First-principles data

pentafluorophenylsilver [#63] by r2SCAN+D3(BJ) → mean atomic volume 12.5 Å³/atom; vs experimental value: volume 13.15 Å³/atom (173 K, diffraction)
Sn₃Pb₆Si₅ [#160] by r²SCAN → mean atomic volume 31.8 Å³/atom
Pb₄Sn₃S₆Se [#8], P = 2 GPa by PBEsol → mean atomic volume 24.4 Å³/atom
Mn3Fe2Co2 [Cm] by MEAM (force field) → mean atomic volume 11.8 Å³/atom
carbon disulfide [#64], P = 2 GPa by LDA → mean atomic volume 19.1 Å³/atom
C12H8N2O4 [P-1], at 1 GPa by rVV10 → mean atomic volume 8.8 Å³/atom; vs experimental value: C12H8N2O4 (P-1) at ambient pressure: volume 9.78 Å³/atom (298 K, diffraction)
Na₂VS₂F [#12] by HISS → mean atomic volume 16.5 Å³/atom
Ag₄Cd₂SiGeS₈ [#6], biaxial ε∥ = +2%, (001) plane by PBEsol → mean atomic volume 22.2 Å³/atom
Mg₄La₄N₄SO₃ [#8], biaxial ε∥ = +3%, (001) plane by r²SCAN → mean atomic volume 17.7 Å³/atom
Au₂SnSb [#123] by MS-PBEl → mean atomic volume 22.7 Å³/atom
CdZn₆Se₇ [#160], biaxial ε∥ = +1.5%, (0001) plane by r2SCAN+D3(BJ) → mean atomic volume 23.6 Å³/atom
TiCo4Al3 [P4/mmm], -1.2% biaxial strain in the (110) plane by PET-OMat-S (machine-learned potential) → mean atomic volume 11.8 Å³/atom
Aurivillius-phase barium bismuth tantalate [#139] by SCAN → mean atomic volume 13.6 Å³/atom; vs experimental value: volume 14.09 Å³/atom (diffraction)
manganese(III) fluoride [#221], spins antiparallel between neighbouring (111) planes by PBEsol → mean atomic volume 14.1 Å³/atom; vs experimental value: MnF3 (C2/c): volume 12.55 Å³/atom (diffraction)
carbon ditelluride [#205] by r2SCAN+D3(BJ) (remark: doubtful: two programs disagree under rev-vdW-DF2) → mean atomic volume 36.0 Å³/atom
B35 iron germanide, +3% [0001] uniaxial strain by PBEsol → mean atomic volume 14.1 Å³/atom; vs experimental value: unstrained FeGe (P213): volume 12.89 Å³/atom (diffraction)
rock salt tantalum carbide, biaxial ε∥ = -3.6%, (111) plane by HSE12 → mean atomic volume 10.5 Å³/atom; vs experimental value: unstrained TaC (Fm-3m): volume 11.04 Å³/atom (diffraction)
TiV₂Cr [#71] by r²SCAN → mean atomic volume 13.6 Å³/atom
Pd8Ga6SnGe [R3], +1% biaxial strain in the (0001) plane by r²SCAN → mean atomic volume 15.5 Å³/atom
NiRhAl₂ [#44] by MS-PBEl → mean atomic volume 13.2 Å³/atom
1T-NbSe2 [P-3m1], +1.2% uniaxial strain along [1-100] by rVV10 → mean atomic volume 22.8 Å³/atom; vs experimental value: unstrained NbSe2 (P-6m2): volume 22.24 Å³/atom (diffraction)
Hf2TiVO8 [C2/m] by PET-OMat-S (machine-learned potential) → mean atomic volume 11.6 Å³/atom
cesium titanium iodide [#225] by optB88-vdW → mean atomic volume 42.4 Å³/atom
Hf₂TaS₂Se₄ [#156], -1.6% [0001] uniaxial strain by rev-vdW-DF2 → mean atomic volume 22.5 Å³/atom